Computed values

Q: What does r2SCAN give for a (11-20) slab of SrZn2AsSb (space group P3m1, no. 156) (4.3-Å-thick slab)?
A: The ionization energy is 4.38 eV.

Task: estimate the PBE+D3 result for CuBiSCl2 (space group Cmcm, no. 63).
Answer: calculated widest gap near the Fermi level 0.663 eV and calculated gap between filled and empty levels 0.663 eV
In experiments on it, the optical gap is 1.25 eV (at an unstated temperature, by diffuse reflectance, on a polycrystalline sample).

Task: estimate the PBE result for a C_N center (site 4 of 8) in Ge3Si3N8 (space group Cc, no. 9) (site fraction 1/16) (remark: doubtful).
Answer: net spin moment of the cell 0.500 μB and largest spin moment on one atom 0.201 μB

Task: estimate the rVV10 result for θ-Al2Cu (space group I4/mcm).
Answer: density of states within about 0.4 eV of the Fermi level 0.343 states/eV per atom

Task: estimate the LDA result for AlGaN2 (space group P3m1, no. 156).
Answer: calculated widest gap near the Fermi level 3.057 eV and calculated gap between filled and empty levels 3.057 eV

Task: estimate the MS2 result for a (110) slab of LiGaS2 (space group I-42d, no. 122) (10.0-Å-thick slab).
Answer: ionization energy 6.56 eV

Q: What does SevenNet-l3i5 (machine-learned potential) give for a (010) slab of Ru2Pt (space group Immm, no. 71) (5.7-Å-thick slab)?
A: The surface energy is 2.48 J/m2.

Task: estimate the HSE06@PBE result for a 2D form of MoSeTe (space group P-3m1, no. 164) (1L).
Answer: calculated band gap 1.84 eV

Q: What does RPBE give for a (001) slab of Au (8.2-Å-thick slab)?
A: The density of states within about 0.2 eV of the Fermi level is 0.277 states/eV per atom.

Task: estimate the optB88-vdW result for HfZrNbN3 (space group Imm2, no. 44).
Answer: density of states within about 0.2 eV of the Fermi level 0.315 states/eV per atom

Task: estimate the PBE result for a (111) slab of Cu (8.3-Å-thick slab).
Answer: density of states within about 0.2 eV of the Fermi level 0.343 states/eV per atom

Task: estimate the PBE+D3(BJ) result for a 2D form of Hf2SSeTe2 (space group Cm, no. 8) (N = 4 layers).
Answer: work function 4.85 eV